Simulation summary

According to TASK, BaAl2HfO6 (R-3) has a median of the optical transition energies of 13.03 eV.

According to r2SCAN+SOC, ZrV2SiC4 (P3m1) has a density of electronic states g(E) within roughly 0.2 eV on either side of the Fermi level of 0.649 states/eV per atom.

According to RPA@r2SCAN, SbTe (Fm-3m) has a formation energy from the elements of 0.1 eV/atom.

At the MACE-MPA-0 (machine-learned potential) level, Hf3NbMn4 (Pmmm) shows a formation energy from the elements of -0.2 eV/atom.

According to PET-MAD-S 1.6 (machine-learned potential), Hf2Rh3 (I4/mmm) has a B0 of 171 GPa.

According to rVV10, C44H34N2S6 (P-1) has a formation energy from the elements of -0.1 eV/atom.

At the vdW-DF-C09 level, Pb2CaNSb (P4/mmm) shows a density of electronic states g(E) within roughly 0.2 eV on either side of the Fermi level of 0.386 states/eV per atom.

At the PET-OMat-S (machine-learned potential) level, PdSe (P63/mmc) (remark: doubtful: it includes the strain energy of another functional's geometry) shows a formation energy from the elements of -0.3 eV/atom.

At the DFT (r2SCAN) level, Cu2ZnSnS4 (I-42m) (+0.75% uniaxial strain along [110]) shows an energy relative to the unstrained structure of 0.294 meV atom⁻¹ and a uniaxial stress σ (positive in tension) of 0.693 GPa.

At the rVV10 level, C3H6WN2O6 (P21/m) shows an atomic volume of 11 Å³/atom.

At the DFT-PBEsol level, Cs2SnH5F (I4mm) shows an onset energy of strong light absorption (abs. coeff. 10/μm) of 4.303 eV, a reflectivity at 589 nm of 10.14 %, an index of refraction n for 589 nm light of 1.935, a 589 nm extinction coefficient of 0.000, an index of refraction n for 193 nm light of 1.774 and a 193 nm extinction coefficient of 1.158.

At the rSCAN level, CdGeSe (P3m1) shows a density of electronic states g(E) within roughly 0.2 eV on either side of the Fermi level of 0.314 states/eV per atom and an average Fermi velocity of 6.926 10⁵ m/s.

According to DD-r2SCANH, PF3 (phosphorus trifluoride) (P63) (at 3 gigapascals) has a calculated smallest valence-to-conduction band gap at the same k-point of 10.34 eV.

According to PET-OMat-S (machine-learned potential), CoAuCu2In8 (I4/mmm) has an atomic volume of 22 Å³/atom.

According to DFT (r2SCAN), nickel orthosilicate spinel (uniaxial strain ε = -1% along [111]) has an atomic volume of 9 Å³/atom. Experimentally, unstrained Ni2SiO4 (Fd-3m) has a volume of 9.30 Å³/atom (293 K, diffraction).

According to AM05, V2Al (Cmcm) has a formation energy from the elements of -0.1 eV/atom.

At the DFT (r2SCAN) level, Ta4Mo3 (R3m) shows a formation energy from the elements of -0.1 eV/atom.

At the hybrid DFT (HSE06) level, Sc6ZrSnO2 (Cm) shows an atomic volume of 19 Å³/atom.

At the DFT-PBEsol level, SrPb2Te3 (P-3m1) shows a lowest optical-branch frequency at the BZ center (negative for an imaginary mode) of 46.19 cm-1.

According to DFT (r2SCAN), SrAg2AuGa4 (I4/mmm) (uniaxial strain ε = +3.6% along [001]) has an atomic volume of 21 Å³/atom.

At the DFT-PBEsol level, CrS (chromium(II) sulfide) (P63/mmc) shows a density of electronic states g(E) within roughly 0.2 eV on either side of the Fermi level of 0.717 states/eV per atom, an average Fermi velocity of 2.889 10⁵ m/s, a maximum site-projected spin moment of 2.326 μ_B, an E_MAE (easy axis > 0) of -0.033 meV atom⁻¹, a magnetocrystalline anisotropy energy density (positive for an easy axis) of -0.395 MJ/m³ and a mL (most magnetic element) of -0.018 μ_B. In experiments on CrS (monoclinic, C2/c), the ordered moment is 3.4 μB (for Cr, neutron diffraction).

According to r2SCAN-L, K4Ta3NbO12 (Im-3m) ((111) in-plane biaxial strain of +1%) has an energy relative to the unstrained structure of 2.517 meV atom⁻¹ and a half-trace of the in-plane stress tensor (compression negative) of 3.534 GPa.

According to DFT-PBEsol, NaCl-type mercury selenide has a density of electronic states g(E) within roughly 0.2 eV on either side of the Fermi level of 0.510 states/eV per atom, an average Fermi velocity of 6.972 10⁵ m/s and a ΔE relative to P63/mmc of -18.70 meV atom⁻¹.

According to HISS, Al2ZrO5 (Cmcm) (remark: without LO-TO splitting) has a top zone-centre optical mode of 883 cm-1.

According to MACE-MPA-0 (machine-learned potential), Cd2Zn3SSe4 (R3m) has an elastic constant C44 of 16.59 GPa, an isotropic Poisson ratio (VRH) of 0.327, an aggregate compressional wave velocity VP of 3.916 km/s, a transverse sound velocity vt of the polycrystalline aggregate of 1.984 km/s and a Debye temperature from elastic constants of 225.0 K.

At the DFT (LDA) level, TaRe3S5Te3 (Pm) shows a density of electronic states g(E) within roughly 0.4 eV on either side of the Fermi level of 0.258 states/eV per atom.

According to PBEsol+SOC, CoPd5 (R32) ((0001) in-plane biaxial strain of -3%) has a density of electronic states g(E) within roughly 0.2 eV on either side of the Fermi level of 1.311 states/eV per atom, a maximum site-projected spin moment of 2.125 μ_B and a largest orbital moment magnitude on any atom of 0.107 μ_B.

According to hybrid DFT (HSE06), CaMnCl4 (P2/m) has a calculated VBM–CBM gap of 5.0 eV.

At the DFT-PBEsol level, TiVCr2N4 (Pmmm) (remark: doubtful) shows a reflectivity at 589 nm of 55.54 %, an index of refraction n for 589 nm light of 2.208, a 589 nm extinction coefficient of 3.094, an index of refraction n for 193 nm light of 2.294 and a 193 nm extinction coefficient of 1.946.

According to DFT-PBEsol, MgCdZn2O4 (Pm) ((010) in-plane biaxial strain of +2%) (remark: doubtful: the k-mesh, or the interpolation on it, may be too coarse) has a mean high-frequency relative permittivity of 5.349.

At the r2SCAN+rVV10 level, CsIF (I4/mmm) shows an atomic volume of 33 Å³/atom.

At the r2SCAN+SOC level, CoGe2 (P42/mnm) (+1% biaxial strain in the (001) plane) shows a density of electronic states g(E) within roughly 0.2 eV on either side of the Fermi level of 0.463 states/eV per atom.